First-principles data

Task: estimate the PBEsol result for the (010) surface of SrHfRu4Si4 (C2/m) (4.1 Å film).
Answer: specific surface energy 2.14 J m-2

Q: What does PBE give for a neutral Sb vacancy in a sheet of BiSbSeTe2 (20-atom cell, from the pure elements) (remark: doubtful: the cell, or its vacuum, may be too small for this result)?
A: The E_form is 1.64 eV.

Q: What does PBEsol+D3(BJ) give for neutral lanthanum on the bismuth site (La_Bi) in LaBi2O4Cl (P4/mmm) (32-site supercell)?
A: The calculated largest eigenvalue gap in the neighborhood of the Fermi level is 1.747 eV and the calculated HOMO-LUMO energy gap ΔE_HL is 1.747 eV.
When undoped LaBi2O4Cl (P21/c) is measured, the band gap is 2.79 eV (powder, optical absorption edge).

Q: What does PET-OMat-S (machine-learned potential) give for ZrCo6Ge6 (P6/mmm)?
A: The V/N is 13.3 Å³ per atom.
Measurements on it find a volume of 13.32 Å³/atom (diffraction).

Q: What does MACE-MPA-0 (machine-learned potential) give for the (11-20) surface of TaWMo (P3m1) (4.5 Å film)?
A: The specific surface energy is 2.79 J m-2.

Task: estimate the LDA result for a two-dimensional (2D) nanosheet of HfSSe (P3m1) (1-layer slab) (remark: doubtful: it includes the strain energy of another functional's geometry).
Answer: formation energy -1.46 eV per atom

Task: estimate the PBEsol result for the 211 MAX phase vanadium aluminum carbide (11-20) surface (d_slab = 5.8 Å).
Answer: work function φ 4.01 eV

Q: What does LDA give for neutral indium on the arsenic site (In_As) in InAl2P2As (P3m1) (54-atom supercell, elemental reference states) (remark: doubtful: it includes the strain energy of another functional's geometry)?
A: The E_form is 3.02 eV.

Task: estimate the LDA result for Th4AsP3Te4 (I-42m).
Answer: calculated band gap E_g 0.00 eV

Task: estimate the r2SCAN result for ZrTiSi2 (Pmn2_1).
Answer: electronic density of states near the Fermi level (within about 0.4 eV) 0.339 states/eV per atom

Task: estimate the PBE+D4 result for a sheet of beta-GaS (P63/mmc) (3 layers).
Answer: cleaving energy 0.36 J m-2

Task: estimate the PET-OMat-S (machine-learned potential) result for TiNb2N3 (Cmcm).
Answer: formation energy -1.27 eV per atom

Q: What does SCAN give for the cristobalite-type germanium dioxide (001) surface (P4_12_12) (d_slab = 7.2 Å)?
A: The CBM depth below vacuum is 5.61 eV.

Q: What does RPBE give for the Li4Ag2InBi (11-20) surface (R3m) (d_slab = 9.3 Å)?
A: The electronic density of states near the Fermi level (within about 0.2 eV) is 0.348 states/eV per atom.

Q: What does PBEsol give for Ta2W3 (Fmmm)?
A: The formation energy is -0.05 eV per atom.

Task: estimate the PBEsol result for the (100) surface of Sc3Al2N5 (C2/m) (13.2 Å film).
Answer: ionization potential 4.05 eV